First-principles data

GGA-PBE predicts that Ca3Mn4Si4 in I-43m has a net spin moment of 0.68 μB/atom. optB88-vdW gives sulvanite-type copper tantalum selenide in No. 215 (+1.6% [111] uniaxial strain) a hole conductivity effective mass (directional harmonic mean) of 0.663 mₑ, a strain-induced change in total energy of 0.781 meV atom⁻¹ and a σ (uniaxial, tension positive) of 0.739 GPa. GGA-PBEsol gives θ-Al2O3 in C2/m a total-energy difference E − E_R-3c of 38.69 meV atom⁻¹. SevenNet-0 (machine-learned potential) predicts that Ir3PdSi2 in No. 164 (at p = 3 GPa) has a mean atomic volume of 14.1 A^3/atom. PBE+D4 predicts that rock-salt lithium chloride in No. 225 ((110) plane strained biaxially by +1.5%) (remark: doubtful) has a hole conductivity effective mass (directional harmonic mean) of 1.161 mₑ. PET-OMAD-S (machine-learned potential) gives ordered Ga0.5Al0.5N in No. 6 a mean atomic volume of 10.9 A^3/atom. LDA gives CdI2-type palladium ditelluride a density of states N(E) averaged over approximately EF ± 0.2 eV of 0.502 states/eV per atom. optB88-vdW+U gives zinc-blende mercuric oxide a mean atomic volume of 18.4 A^3/atom. Measurements on HgO (Imm2) find a volume of 16.13 Å³/atom (diffraction). PBE+U gives Fe2O9SrTa2 in No. 36 a net spin moment of 0.00 μB/atom. GGA-PBE gives TaNb2C3 in Immm (-3.6% biaxial strain in the (100) plane) a density of states N(E) averaged over approximately EF ± 0.2 eV of 0.334 states/eV per atom, a strain-induced change in total energy of 62.95 meV atom⁻¹ and an avg. in-plane stress (+ = tension) of -26.35 GPa. PBE+D3(BJ) gives ordered HfS1.75Se0.25 in No. 156 a hole conductivity effective mass (directional harmonic mean) of 0.306 mₑ. PET-MAD-S 1.6 (machine-learned potential) predicts that AsIn5N4 in No. 160 (remark: without LO-TO splitting) has a highest Γ-point phonon frequency of 580 cm-1. optB88-vdW gives HfTiN2 in P-6m2 a ΔEf of -1.98 eV per atom. rev-vdW-DF2 gives ScSb3Se3Te3 in R3m (remark: doubtful: the gap is so narrow that the bands may be crossed or inverted) a calculated minimum direct band gap of 0.138 eV. MACE-MPA-0 (machine-learned potential) predicts that Al3C6Nb4 in No. 194 (remark: without LO-TO splitting) has a highest Γ-point phonon frequency of 824 cm-1. PW91 gives ordered Ga0.75Al0.25P in No. 38 ((001) plane strained biaxially by +1%) a hole conductivity effective mass (directional harmonic mean) of 0.221 mₑ, a strain-induced change in total energy of 1.766 meV atom⁻¹ and an avg. in-plane stress (+ = tension) of 1.304 GPa.